{"formula": "LuBiO3", "sg": "R-3", "xc": "r²SCAN", "formation energy from the elements [eV/atom]": -2.49}
{"formula": "PbTiO3", "sg": "R-3", "xc": "r²SCAN+rVV10", "formation energy from the elements [eV/atom]": -2.56, "experimental value": "PbTiO3 (P4mm): formation enthalpy = -1191 kJ/mol (single crystal, 298 K, Knudsen effusion mass spectrometry with DSC heat capacities)"}
{"formula": "Sr3GaP3", "sg": "Cmce", "xc": "r²SCANh", "formation energy from the elements [eV/atom]": -1.20}
{"formula": "Sr2MgZnSi2", "sg": "Pmc21", "xc": "r²SCAN", "formation energy from the elements [eV/atom]": -0.43}
{"formula": "HfONH", "sg": "Pnma", "xc": "r²SCAN+D4", "formation energy from the elements [eV/atom]": -2.08}
{"formula": "NiCoTe2", "sg": "P-3m1", "xc": "GGA-PBE", "formation energy from the elements [eV/atom]": -0.11}
{"formula": "Re5MnB2", "sg": "Amm2", "xc": "r²SCAN", "formation energy from the elements [eV/atom]": -0.22}
{"formula": "ZrSiO4", "sg": "I41/amd", "xc": "PBE0", "formation energy from the elements [eV/atom]": -3.30, "experimental value": "formation enthalpy = -2033.4 kJ/mol, or -3.5125 eV/atom (zircon, 298 K)"}
{"formula": "PtInSn", "sg": "F-43m", "xc": "r²SCAN", "formation energy from the elements [eV/atom]": -0.56}
{"formula": "La4NiSb4", "sg": "Immm", "xc": "r²SCAN", "formation energy from the elements [eV/atom]": -1.32}
{"formula": "half-Heusler ErAuSn", "sg": "F-43m", "xc": "r²SCAN+rVV10", "formation energy from the elements [eV/atom]": -0.96}
{"formula": "paraelectric RbH2PO4", "sg": "I-42d", "xc": "r²SCAN", "formation energy from the elements [eV/atom]": -1.95, "experimental value": "formation enthalpy = -1562.9 kJ/mol (298 K)"}
{"formula": "Rb3Cu4O8", "sg": "P-1", "xc": "r²SCAN", "formation energy from the elements [eV/atom]": -0.98}
{"formula": "NaBF4", "sg": "P-4", "xc": "r²SCAN", "formation energy from the elements [eV/atom]": -3.14, "experimental value": "NaBF4 (Cmcm): formation enthalpy = -1845 kJ/mol, or -3.187 eV/atom (298 K, Kubaschewski's thermochemical tables)"}
{"formula": "PtSiSb", "sg": "Pbca", "xc": "r²SCAN", "formation energy from the elements [eV/atom]": -0.52}
{"formula": "Mg3CdS4", "sg": "P-43m", "xc": "r²SCAN+rVV10", "formation energy from the elements [eV/atom]": -1.43}
{"formula": "Cr2O3F", "sg": "P1", "xc": "r²SCAN+U", "formation energy from the elements [eV/atom]": -2.35}
{"formula": "CsBi2BS5", "sg": "C2/m", "case": "spin-paired calculation", "xc": "r²SCAN+rVV10", "formation energy from the elements [eV/atom]": -0.65}
{"formula": "SrAu3Ga2", "sg": "P6/mmm", "xc": "r²SCAN", "formation energy from the elements [eV/atom]": -0.49}
{"formula": "K2W3Mo3Se6", "sg": "P31m", "xc": "r²SCAN+rVV10", "formation energy from the elements [eV/atom]": -0.69}
{"formula": "Tl2CdBr4", "sg": "P21", "xc": "r²SCAN+rVV10", "formation energy from the elements [eV/atom]": -0.96}
{"formula": "Li5InTe4", "sg": "I-42m", "xc": "HSEsol", "formation energy from the elements [eV/atom]": -0.92}
{"formula": "Cr2XeF10", "sg": "P-1", "xc": "r²SCAN+U+rVV10", "formation energy from the elements [eV/atom]": -2.16}
{"formula": "NaCu3S2", "sg": "C2/m", "xc": "HSE", "formation energy from the elements [eV/atom]": -0.54}
{"formula": "Gd6C2O5", "sg": "R-3m", "xc": "r²SCAN", "formation energy from the elements [eV/atom]": -2.52}
{"formula": "NpIr2", "sg": "Fd-3m", "xc": "r²SCAN", "formation energy from the elements [eV/atom]": -0.72}
{"formula": "CaPd2Si2", "sg": "I4/mmm", "xc": "r²SCAN", "formation energy from the elements [eV/atom]": -0.81}
{"formula": "Cs8Cu7Cl16", "sg": "Immm", "xc": "r²SCAN", "formation energy from the elements [eV/atom]": -1.49}
{"formula": "CuSiO3", "sg": "Pmma", "xc": "r²SCAN+D4", "formation energy from the elements [eV/atom]": -2.09}
{"formula": "ThOs2", "sg": "P63/mmc", "case": "spin-paired calculation", "xc": "GGA-PBE", "formation energy from the elements [eV/atom]": -0.24}
{"formula": "KCuF5", "sg": "P4/nmm", "xc": "r²SCAN", "formation energy from the elements [eV/atom]": -1.81}
{"formula": "Li4BaTe3", "sg": "P4/mmm", "xc": "GGA-PBEsol", "formation energy from the elements [eV/atom]": -1.20}